Task: estimate the PW91 result for Co3 Fe1 (space group P4/mmm, #123) (biaxially strained by +1% in the (100) plane).
Answer: mean density of states in a window of roughly ±0.2 eV centred on E_F 1.073 states/eV per atom, mean Fermi velocity ⟨v_F⟩ 3.052 10⁵ m/s, spin polarization near E_F -67.80 % and maximum site-projected spin moment 2.629 μB

Q: What does MACE-MPA-0 (machine-learned potential) give for Co3 Mn3 S8 (space group R-3m, #166)?
A: The mean atomic volume is 15.3 Å³/atom.

Q: What does PBEsol give for Sc2In2GaN5 (space group R3m) (+0.5% biaxial strain in the (0001) plane)?
A: The mean atomic volume is 11.5 Å³/atom.

Task: estimate the PBEsol result for hcp zirconium.
Answer: mean atomic volume 22.5 Å³/atom
In the lab, it shows a volume of 23.28 Å³/atom (diffraction).

Q: What does PET-OMAD-S+D3(BJ) (machine-learned potential) give for Bi1 Sb1 Se2 Te1 (space group R3m, #160) (+2% [1-100] uniaxial strain)?
A: The elastic strain energy is 1.602 meV/atom and the uniaxial stress (tension positive) is 0.749 GPa.

Task: estimate the r2SCAN result for Al2 Co1 Fe1 (space group Fm-3m, #225).
Answer: mean Fermi velocity ⟨v_F⟩ 3.961 10⁵ m/s

Task: estimate the LDA result for Fe2 Hf1 O6 Ti1 (space group R3, #146) (1.5 GPa).
Answer: magnetic moment 0.00 μ_B/atom

Task: estimate the PBE result for an isolated sheet of InSe (indium monoselenide) (under an in-plane biaxial strain of +1%) (remark: doubtful).
Answer: hole conductivity effective mass (directional harmonic mean) 3.178 m_e

Task: estimate the PBEsol result for N1 Na2 Nb1 O6 (space group R32, #155) (2.5 GPa).
Answer: mean atomic volume 13.1 Å³/atom

Task: estimate the PBE result for Hf1 N2 Ti1 (space group P-6m2, #187).
Answer: volumetric mass density 9.877 g/cm³, mean nearest-neighbour distance 2.191 angstrom, lattice parameter a 3.059 angstrom, unit cell dimension c 5.278 angstrom and Ti-site bond length averaged over the 6 nearest neighbours 2.178 angstrom

Q: What does LDA give for Al1 Hf3 Si3 V1 (space group Pm, #6)?
A: The mean density of states in a window of roughly ±0.2 eV centred on E_F is 0.323 states/eV per atom.

Task: estimate the HSE06 result for As1 Cl1 Mg2 (space group R3m, #160) (+3% equibiaxial strain in (0001), other strain components zero).
Answer: calculated minimum direct energy gap 0.651 eV

Task: estimate the PBEsol result for O4 Si1 Sn1 (space group P21/c, #14) (7.5 GPa).
Answer: mean atomic volume 9.5 Å³/atom

Task: estimate the PBEsol result for Au2 Hf1 (space group I4/mmm, #139).
Answer: basal-plane ρλ 19.60 10⁻¹⁶ Ω m² and c-axis resistivity–mean free path product 30.00 10⁻¹⁶ Ω m²

Q: What does TPSS give for Ba1 Hf1 O6 Sr1 Ti1 (space group F-43m, #216)?
A: The mean atomic volume is 13.4 Å³/atom.

Task: estimate the LDA result for CaF2 (calcium fluoride) (space group Fm-3m, #225).
Answer: m_e* 0.54 m_e